DFT results

Task: estimate the PBE+D3(BJ) result for the point defect Si(P) (next to 4 Ga) in ordered Ga0.75Al0.25P (space group #115) (1 in 16) (remark: doubtful).
Answer: M_tot per cell 0.246 μ_B and largest local spin magnetic moment μ_spin 0.038 μ_B

Task: estimate the DFT (PBEsol) result for the (001) facet of YNbO4 (yttrium niobate) (space group #13) (10.5 Å film).
Answer: conduction band minimum below the vacuum level 3.73 eV

Task: estimate the DFT (PBEsol) result for the point defect Cu(Co) (6-fold site) in Co2PdNiGe4 (space group #6) (12.5% Cu).
Answer: near-Fermi-level density of states (DOS, window half-width ≈ 0.4 eV) 0.361 states/eV per atom

Task: estimate the EAM (force field) result for the (010) facet of CoPtNi (space group #44) (8.9 Å film).
Answer: surface energy per unit area 2.41 J/m²

Q: What does HSE06@PBE give for the (110) facet of RbNaClI (space group #99) (9.7 Å film)?
A: The calculated band gap is 4.75 eV.

Task: estimate the r2SCAN meta-GGA result for Cs2Y2Hg2Se3S3 (space group #8).
Answer: mean interatomic distance between selenium and its 3 nearest neighbouring atoms 2.805 angstrom and mean interatomic distance between sulfur and its 3 nearest neighbouring atoms 2.692 angstrom

Q: What does DFT (PBE) give for the (110) facet of MoNiSi (space group #216) (5.9 Å film)?
A: The magnetic moment is 0.20 μB/atom.

Task: estimate the DFT (PBEsol) result for the (110) facet of ZrTaSi4 (space group #22) (4.3 Å film).
Answer: near-Fermi-level density of states (DOS, window half-width ≈ 0.2 eV) 0.639 states/eV per atom

Q: What does r2SCAN+D3(BJ) give for the point defect Sb(Si) (site 4 of 5) in TiSiC2 (space group #8) (10% Sb)?
A: The M_tot per cell is 0.980 μ_B and the largest local spin magnetic moment μ_spin is 0.126 μ_B.

Task: estimate the PBE+D3(BJ) result for a two-dimensional structure of stage-2 lithiated graphite (LiC12) (1 layer).
Answer: work function Φ 3.31 eV

Q: What does DFT (PBE) give for a neutral Ti vacancy in YTiSi (space group P4/nmm) (24-atom cell, from the pure elements)?
A: The ΔE_f is 2.55 eV.

Task: estimate the DFT (PBEsol) result for YBiSbO4Br (space group #139).
Answer: formation energy per atom -2.09 eV per atom

Q: What does DFT (PBEsol) give for the point defect Ta(Zr) (site 2 of 2) in Zr2Ti2Mg3Cd (space group #107) (25% Ta)?
A: The lattice parameter a is 4.124 angstrom, the unit cell dimension c is 18.62 angstrom, the average distance from the dopant site to its 12 nearest neighbors is 3.031 angstrom and the ΔV/V (per-atom volumes) is -2.143 %.

Task: estimate the r2SCAN+D3(BJ)-ATM result for Ti2GeSiO8 (space group #5).
Answer: hole eff. mass (directional harmonic avg.) 2.105 mₑ

Task: estimate the DFT (PBEsol) result for CoAg2Sn2 (space group #187).
Answer: near-Fermi-level density of states (DOS, window half-width ≈ 0.2 eV) 0.414 states/eV per atom, Hill-averaged shear modulus G_H 46.86 GPa, E_Hill 123.3 GPa, elastic constant C11 174.0 GPa, elastic constant C12 86.47 GPa and elastic constant C13 70.75 GPa

Q: What does r2SCAN meta-GGA give for KRbSn2O3 (space group #166)?
A: The m_e* is 0.31 mₑ.

Q: What does GFN1-xTB (tight binding) give for the point defect Bi(Ge) (next to 3 C and 1 Si) in Ge2Si9C (space group #156) (1 in 6) (remark: doubtful: the average over energy may be far from the value at the Fermi level itself, and can even change the other way)?
A: The near-Fermi-level density of states (DOS, window half-width ≈ 0.4 eV) is 0.128 states/eV per atom.

Q: What does DFT (PBE) give for the (10-10) facet of 4H-silicon carbide (5.4 Å film, hydrogen-capped)?
A: The IP is 5.10 eV.

Q: What does HSE06 hybrid DFT give for the (11-20) facet of ordered Mg0.75Zn0.25O (space group #166) (7.5 Å film)?
A: The IP is 5.62 eV.

Task: estimate the DFT (PBEsol) result for the point defect H(i)⁰ in rock-salt tin antimonide (32-atom cell, Sb-rich).
Answer: ΔE_f 0.83 eV

Task: estimate the DFT (PBE) result for TiSe (titanium monoselenide) (space group #62).
Answer: average volume per atom 17.6 Å^3/atom
Experimentally, it has a volume of 17.56 Å³/atom (diffraction).

Q: What does DFT (PBEsol) give for the (001) surface of orthorhombic NiGe (space group Pnma) (8.6 Å film)?
A: The surface energy per unit area is 1.69 J/m².

Q: What does DFT (PBEsol) give for the point defect V(Si)⁰ (6-fold site) in PtNi3Si4 (space group #38) (32-atom cell)?
A: The avg. 1NN radial relaxation around the defect (+ outward, − inward) is 0.063 angstrom and the maximum change in position of a host atom is 0.109 angstrom.

Task: estimate the rev-vdW-DF2 result for the point defect Br(Se) (site 2 of 3) in ordered MoS0.5Se1.5 (space group #156) (1 in 12).
Answer: ΔE_sub 0.99 eV

Task: estimate the PET-OMAD-S (machine-learned potential) result for the (110) facet of rock-salt tantalum carbide (space group #225) (14.1 Å film).
Answer: surface energy per unit area 3.46 J/m²
Experiment gives TaC (phase not stated) a mean surface energy of 1.29 J/m² (1373 K).

Task: estimate the HSE06@PBE result for the (110) facet of zircon-type hafnium silicate (7.0 Å film).
Answer: calculated direct band gap 5.933 eV

Q: What does PBEsol+D3(BJ) give for a two-dimensional structure of SnSSe (space group #12) (1 layer)?
A: The IP is 6.19 eV.

Task: estimate the r2SCAN meta-GGA result for N substituting for O (next to 1 Al, 1 Ga and 2 Sc) in Sc2GaAlO6 (space group Cm) (1 in 24).
Answer: lattice parameter a 11.88 angstrom, unit-cell edge length b 3.061 angstrom, unit cell dimension c 6.359 angstrom, average distance from the dopant site to its 4 nearest neighbors 2.072 angstrom and ΔV/V (per-atom volumes) 0.580 %

Task: estimate the rev-vdW-DF2 result for a two-dimensional structure of SnGeSSe (space group #26) (2 layers) (remark: doubtful).
Answer: conduction band minimum below the vacuum level 4.23 eV

Task: estimate the vdW-DF-cx result for ordered Ge0.5Si0.5O2 (space group #20) (remark: doubtful: it includes the strain energy of another functional's geometry).
Answer: formation energy per atom -2.06 eV per atom

Task: estimate the DFT (PBE) result for the (10-10) facet of Ta2NbN3 (space group #189) (18.0 Å film).
Answer: work function Φ 4.73 eV

Task: estimate the DFT (PBE) result for a neutral Br-on-Cl antisite in a sheet of Ti2N2ClBr (24-atom cell, from the pure elements).
Answer: ΔE_f 0.36 eV